Computed values

With DFT (PBE), we obtain for SrNiSb [P-6m2] (compare: mixture) an equilibrium volume V0 (GGA-PBE) of 25.73 A^3/atom and a formation energy (DFT-PBE) of -0.643 eV atom⁻¹.

Measurements on CaMg2Bi2 (P-3m1) find a volume of 29.76 Å³/atom (diffraction). Calculations on CaMg₂Bi₂ [P6₃/mmc] (compare: structure) with DFT (PBE) yield an equilibrium volume V0 (GGA-PBE) of 31.36 A^3/atom and a formation energy (DFT-PBE) of -0.511 eV atom⁻¹.

Calculations on CaY₂C₆ [C2/m] (compare: mixture) with DFT (PBE) yield an equilibrium volume V0 (GGA-PBE) of 14.40 A^3/atom and a formation energy (DFT-PBE) of -0.139 eV atom⁻¹.

With DFT (PBE), we obtain for Tc2AlSi2 [I4/mmm] (compare: mixture) an equilibrium volume V0 (GGA-PBE) of 13.45 A^3/atom, a formation energy (DFT-PBE) of -0.580 eV atom⁻¹ and a largest local magnetic moment in PBE of 0.00 μB.